First-principles data

Sn3S5Se [P3m1], -2.25% biaxial strain in the (0001) plane
functional: PET-OMat-S+D3(BJ) (machine-learned potential)
volume: 22.7 Å3/atom

ordered Ga0.2Al0.8P [I-4m2], +1% (001) biaxial strain, out-of-plane dimension fixed
functional: PET-MAD-S 1.6 (machine-learned potential)
energy difference ΔE with respect to the unstrained lattice: 2.252 meV/atom
average of the two in-plane principal stresses (tension taken as positive): 1.729 GPa

titanium dioxide-II [Pbcn], [001] axis strained uniaxially by -0.5%
functional: GFN1-xTB (tight binding)
energy difference ΔE with respect to the unstrained lattice: 0.154 meV/atom
uniaxial normal stress (compression negative): -1.085 GPa

TaNbV2O10 [Pm], +2% uniaxial deformation along [010], cell otherwise fixed
functional: GGA-PBE
calculated smallest direct gap: 1.679 eV

Ti3V5C4 [P3m1]
functional: PET-OMat-S (machine-learned potential)
remark: without LO-TO splitting
maximum zone-center phonon frequency (no LO-TO splitting): 677 1/cm

Al5P3As2 [I-4m2]
functional: LDA
remark: without LO-TO splitting
maximum zone-center phonon frequency (no LO-TO splitting): 468 1/cm

AlInO3 [R3c], +1.6% (0001) biaxial strain, out-of-plane dimension fixed
functional: HSE06@PBE
calculated E_g: 3.83 eV

Cu2HgSiO4 [P-3m1]
functional: GGA-PBE
remark: doubtful
electronic density of states near the Fermi level (within about 0.2 eV): 0.395 states/eV per atom

MoReSe4, sheet, -1.5% biaxial strain in its plane
functional: r²SCAN
electronic density of states near the Fermi level (within about 0.2 eV): 0.372 states/eV per atom

Re3B [Cmcm], under 15 GPa
functional: r²SCAN
calculated E_g: 0.00 eV
expt.: Re3B (Cmcm) at ambient pressure: band gap 0 eV (a metal, no gap)

RbAgF3 [Pm-3m], relaxed from I4/mcm
functional: GGA-PBE
electronic density of states near the Fermi level (within about 0.4 eV): 0.302 states/eV per atom
G_H: 20.04 GPa
E_VRH: 53.73 GPa
second-order elastic constant C11: 94.17 GPa
second-order elastic constant C12: 37.22 GPa
second-order elastic constant C44: 15.79 GPa

PbZrO2Se [P4/mmm], under 3 GPa
functional: GGA-PBE
electron band mass: 0.14 mₑ

half-Heusler TiPtSn [F-43m]
functional: LDA
volume: 19.1 Å3/atom
expt.: volume 19.48 Å³/atom (diffraction)

MgO [Fm-3m]
functional: GGA-PBEsol
calculated E_g: 4.63 eV
expt.: band gap 7.8 eV (rock-salt, approximate)

cubic strontium titanate
functional: GGA-PBEsol
volume: 11.9 Å3/atom
expt.: volume 11.85 Å³/atom (diffraction)

cubic indium phosphide [F-43m]
functional: RPBE
remark: without LO-TO splitting
maximum zone-center phonon frequency (no LO-TO splitting): 274 1/cm
expt.: highest zone-centre phonon 305 cm⁻¹ (zinc blende, single crystal, 300 K, Raman scattering)

RuCo2Pt3Ni2 [P4mm]
functional: MACE-MPA-0 (machine-learned potential)
volume: 13.2 Å3/atom

AlCuO2 [P63/mmc], on the lattice of ScCuO2
functional: GGA-PBE
total (electronic + ionic) dielectric constant: 21.4
expt.: unstrained AlCuO2 (R-3m): static permittivity 9.3 (single crystal, in the basal plane, infrared reflectance and fringe fit)

Co3Pd [P-3m1], +3% uniaxial deformation along [0001], cell otherwise fixed
functional: GGA-PBEsol
average nearest-neighbour interatomic distance: 2.497 Å
shortest Co–neighbor distance in the first coordination shell: 2.447 Å
distance from cobalt to the furthest atom in its first coordination sphere: 2.679 Å

tungsten disulfide, two-dimensional (2D) nanosheet
functional: HSE
valence band maximum below the vacuum level: 6.06 eV

ordered Mg0.4Zn0.6S [R3m], (0001)-plane biaxial strain: -3%
functional: GGA-PBEsol
volume: 19.7 Å3/atom

Cu2InGaO4 [P-3m1]
functional: GGA-PBEsol
remark: doubtful
mean electronic dielectric constant ε_∞: 5.724
long-wavelength index of refraction (isotropic average): 2.392

WTeMo2O12 [I4mm], +3% (001) biaxial strain, out-of-plane dimension fixed
functional: GGA-PBE
average nearest-neighbour interatomic distance: 1.896 Å
shortest Te–neighbor distance in the first coordination shell: 1.951 Å
distance from tellurium to the furthest atom in its first coordination sphere: 1.976 Å

KH2PO3S [Cm], (010)-plane biaxial strain: -0.5%
functional: optB88-vdW
volume: 13.8 Å3/atom
expt.: unstrained KH2PO3S (Cm): volume 14.40 Å³/atom (293 K, diffraction)